First-principles data

PW91 run on Ni2MnCoFe4 (space group P4/mmm, tetragonal) finished: total magnetic moment per atom = 1.97 μ_B/atom
revTPSS run on MoCo2 (space group Fd-3m) finished: total magnetic moment per atom = 0.82 μ_B/atom
DFT (PBE) run on CoMnLi2As2 (space group P-4m2, tetragonal), +1.2% biaxial strain in the (001) plane (remark: doubtful) finished: total magnetic moment per atom = 0.25 μ_B/atom
DFT-LDA run on Co3Pd2 (space group R-3m, rhombohedral), -0.8% biaxial strain in the (001) plane finished: total magnetic moment per atom = 1.16 μ_B/atom
DFT (PBE) run on AlMoCoTi (space group F-43m, cubic) finished: total magnetic moment per atom = 0.73 μ_B/atom
BLYP run on calcite-type iron(III) borate (remark: not the ground state) finished: total magnetic moment per atom = 0.99 μ_B/atom
DFT (PBE) run on Pt3Co4Fe7 (space group P4/mmm, tetragonal), on the lattice of Fe7Co4Mn3 finished: total magnetic moment per atom = 1.95 μ_B/atom
r2SCAN+rVV10 run on Heusler MnPd2Sb (space group Fm-3m), +0.8% uniaxial strain along [001] finished: total magnetic moment per atom = 1.12 μ_B/atom; vs observed: unstrained MnPd2Sb (Fm-3m): net moment = 1.1 μB/atom
DFT (PBEsol) run on VHfSe4 (space group Cmmm, orthorhombic), +3% uniaxial strain along [100], other dimensions held finished: total magnetic moment per atom = 0.17 μ_B/atom
rSCAN run on MnPS3 (manganese thiophosphate) (space group C2/m, monoclinic), +3% biaxial strain in the (001) plane finished: total magnetic moment per atom = 0.00 μ_B/atom
WC run on Li4Fe3NiO8 (space group R-3m) finished: total magnetic moment per atom = 0.33 μ_B/atom
DFT (PBE) run on FeNi (space group P4/mmm, tetragonal), +6.75% shear strain between [001] and [110] finished: total magnetic moment per atom = 1.55 μ_B/atom; vs observed: unstrained Fe0.5Ni0.5 (alloy, Fm-3m): saturation moment per atom = 1.69 μB (experimental value quoted from Swartzendruber et al.)
DFT (PBE) run on fcc nickel, +0.75% biaxial strain in the (001) plane finished: total magnetic moment per atom = 0.66 μ_B/atom; vs observed: unstrained Ni (Fm-3m): saturation moment per atom = 0.606 μB (extrapolated to 0 K)
DFT (PBE) run on Mn4SeTe3 (space group P-6m2, hexagonal) finished: total magnetic moment per atom = 0.00 μ_B/atom
DFT (PBE) run on FeScLa2O6 (space group P4/mmm, tetragonal) finished: total magnetic moment per atom = 0.24 μ_B/atom
DFT-LDA run on RhCo (space group P-6m2), +2% biaxial strain in the (0001) plane finished: total magnetic moment per atom = 0.93 μ_B/atom
DFT-LDA run on Pd9PtFe2 (space group P4/mmm, tetragonal) finished: total magnetic moment per atom = 0.75 μ_B/atom
PBE+U run on Ga6Co6Eu (space group P6/mmm, hexagonal) finished: total magnetic moment per atom = 0.28 μ_B/atom
DFT (PBEsol) run on spinel GeFe2O4, spins alternating (001) planes finished: total magnetic moment per atom = 0.00 μ_B/atom
DFT (PBEsol) run on Ni2PdCo (space group C2/m, monoclinic), +1% uniaxial strain along [100] finished: total magnetic moment per atom = 0.86 μ_B/atom
DFT (PBEsol) run on Mn2Th (space group P63/mmc, hexagonal), spins ferromagnetic finished: total magnetic moment per atom = 0.93 μ_B/atom
DFT (PBE) run on Pt6FeMn (space group P4/mmm, tetragonal), +1.6% biaxial strain in the (100) plane, other dimensions held finished: total magnetic moment per atom = 1.11 μ_B/atom
DFT (PBEsol) run on Bi2RuFeO6 (space group R3), +1% biaxial strain in the (0001) plane finished: total magnetic moment per atom = 0.39 μ_B/atom
r2SCAN meta-GGA run on CoCuLi2O3 (space group P42/mnm, tetragonal) finished: total magnetic moment per atom = 0.29 μ_B/atom
DFT (PBE) run on Al2WMn (space group P4/mmm, tetragonal), on the lattice of MnFeAl2 finished: total magnetic moment per atom = 0.68 μ_B/atom
DFT (PBEsol) run on EuGe2 (europium digermanide) (space group P6/mmm, hexagonal), +3% biaxial strain in the (0001) plane finished: total magnetic moment per atom = 2.29 μ_B/atom
DFT (PBE) run on KSbCrO3 (space group Imm2, orthorhombic) finished: total magnetic moment per atom = 0.50 μ_B/atom
DFT-LDA run on PtCo5Fe4 (space group Cmmm, orthorhombic) (remark: doubtful) finished: total magnetic moment per atom = 0.68 μ_B/atom
r2SCAN meta-GGA run on Ni2PdFe (space group R3m, rhombohedral), -1% uniaxial strain along [0001] finished: total magnetic moment per atom = 1.20 μ_B/atom
DFT (PBE) run on W2Ti2C3N (space group Fmm2, orthorhombic) finished: total magnetic moment per atom = 0.07 μ_B/atom
DFT (PBEsol) run on PdCo3 (space group Imm2, orthorhombic), spins ferromagnetic finished: total magnetic moment per atom = 1.36 μ_B/atom
DFT (PBE) run on V2CaBaO6 (space group P4/mmm, tetragonal), spins alternating (001) planes (remark: doubtful) finished: total magnetic moment per atom = 0.00 μ_B/atom